Simulation summary

| Formula | Symmetry | System | Method | Remark | Result | measured |
|---|---|---|---|---|---|---|
| ZrTaNb₂N₄ | R3̄m | at 8 GPa | vdW-DF-cx | - | density of states N(E) averaged over approximately E_F ± 0.2 eV 0.381 states/eV per atom | - |
| PtPdGeSi | Pmn2₁ | - | MACE-MPA-0 (machine-learned potential) | without LO-TO splitting | highest Γ-point phonon frequency 340 cm⁻¹ | - |
| In3AlO6 | R3 | - | SevenNet-l3i5 (machine-learned potential) | - | bulk modulus B 164 GPa | - |
| HfTi3Si8 | Imm2 | +4.5% shear strain between [001] and [010] | PBEsol | - | density of states N(E) averaged over approximately E_F ± 0.4 eV 0.298 states/eV per atom | - |
| ordered Mo₀.₇₅W₀.₂₅S₂ | Pmm2 | ε_biax = +0.8% in the (010) plane | HSE06@PBE | - | calculated energy band gap 1.2 eV | - |
| Ga₅NAs₄ | R3m | - | GFN1-xTB (tight binding) | - | frequency of the lowest Γ-point optical mode (negative values denote imaginary frequencies) 34.60 cm⁻¹ | - |
| ordered Mg₀.₅Zn₀.₅O | P3m1 | uniaxially strained by -1.6% along [0001] | PBE | - | cell length a 3.316 angstrom; unit-cell parameter c 5.124 angstrom; ρ 4.140 g/cm3; avg. NN distance r_NN 1.993 angstrom; minimum first-shell coordination distance d_min of Mg 1.985 angstrom; maximum distance from Mg to its first-shell neighbors 1.999 angstrom | - |
| ZnSiO₃ (zinc metasilicate) | Cm | ε_biax = -1% in the (001) plane | PBEsol | - | electron effective mass m* 0.31 m_0 | - |
| orthorhombic zinc germanium nitride | Pna2₁ | ε_biax = -1% in the (001) plane | PBEsol | - | calculated minimum direct band gap 1.696 eV | unstrained ZnGeN2 (Pna21): band gap 3.2 eV |
| YCu2Ge2 | I4/mmm | - | LDA | - | formation energy -0.6 eV per atom | - |
| AgCrSeTe | R3m | ε_biax = +3% in the (0001) plane | optB88-vdW | - | volume 28 A^3/atom | - |
| Ta₃SbO₁₀ | Pmm2 | - | PET-OMAD-S (machine-learned potential) | - | volume 14 A^3/atom | - |
| ordered CdS₀.₅Se₀.₅ | - | atomically thin sheet | LDA | - | average in-plane Young's modulus of the sheet 68.35 N/m | - |
| HfGeTi₂O₈ | P2 | ε_biax = +1.2% in the (001) plane | PBE | - | calculated energy band gap 2.6 eV | - |
| ordered In₀.₅Ga₀.₅Sb₀.₂₅As₀.₅P₀.₂₅ | Pmm2 | - | PBE | - | volume 27 A^3/atom | - |
| NbReS₂Se₂ | P3m1 | - | PBE+D3(BJ) | - | ρ 7.315 g/cm3; avg. NN distance r_NN 2.467 angstrom; cell length a 3.320 angstrom; unit-cell parameter c 11.92 angstrom; average of the 6 shortest interatomic distances from the Nb site 2.519 angstrom | - |
| ordered Cd₀.₅Zn₀.₅Se₀.₅Te₀.₅ | R3m | ε_biax = +1.6% in the (0001) plane | PET-MAD-S 1.6 (machine-learned potential) | - | energy relative to the unstrained structure 3.980 meV per atom; mean in-plane stress σ_∥ (positive = tensile) 1.357 GPa | - |
| CoFe₂V₂O₈ | Cmce | - | r²SCAN | - | largest atomic spin magnetic moment 3.730 μ_B | - |
| GaAl₅N₆ | P31m | - | PBE | - | bulk modulus B 191 GPa | - |
| InSnTe₂ | P4/mmm | ε_biax = -0.5% in the (001) plane | r²SCAN | - | volume 31 A^3/atom | - |
| GaP (gallium(III) phosphide) | R3̄m | ε_biax = -1% in the (112̄0) plane | r2SCAN+D4 | - | total (electronic + ionic) dielectric constant 12 | unstrained GaP (zincblende, F-43m): static permittivity 11.1 (298 K) |
| Hf₂VSe₃Te₃ | P3m1 | - | rSCAN | - | net magnetization 0.1 μB per atom | - |
| HgMn₃Te₄ | P3̄m1 | alternating spin-up and spin-down (101̄0) planes | PBE | - | volume 26 A^3/atom | - |
| Ni4GeSi3 | R3 | -2.4% biaxial strain in the (0001) plane | PBE | - | cell length a 6.280 angstrom; unit-cell parameter c 8.244 angstrom; ρ 6.930 g/cm3; avg. NN distance r_NN 2.360 angstrom; minimum first-shell coordination distance d_min of Ge 2.456 angstrom; maximum distance from Ge to its first-shell neighbors 2.520 angstrom | - |
| Cs₄Cu₆Te₅ | P31m | - | PBE | - | formation energy -0.4 eV per atom | - |
| ordered Ga₀.₅Al₀.₅Sb | P3m1 | - | PBE | - | volume 30 A^3/atom | - |
| rock-salt rubidium bromide | Fm3̄m | - | r²SCAN | - | m_h* (harmonic average over directions) 1.413 m_0 | - |
| ordered Ge₀.₅Si₂.₅N₄ | Pm | ε_biax = +2.25% in the (001) plane | PBEsol | - | maximum distance from N to its first-shell neighbors 1.849 angstrom; ε_zz (z normal to the (001) plane) -1.692 % | - |
| moissanite-6H (silicon carbide) | - | 12 GPa, starting geometry P63mc (variant 2) | AM05 | - | volume 10 A^3/atom | SiC (6-layer polytype, P63mc) at ambient pressure: volume 10.36 Å³/atom (diffraction) |
| ordered Sc₀.₅In₀.₅N | C2/m | ε_biax = +1.5% in the (001) plane | r²SCAN | - | volume 12 A^3/atom | - |
| GaAl3AsSb3 | R3m | - | SevenNet-l3i5 (machine-learned potential) | - | formation energy -0.2 eV per atom | - |
| L12 PtNi₃ | Pm3̄m | fixed PtCu₃ cell | PBEsol | - | avg. NN distance r_NN 2.594 angstrom; average of the 12 shortest interatomic distances from the Ni site 2.594 angstrom | - |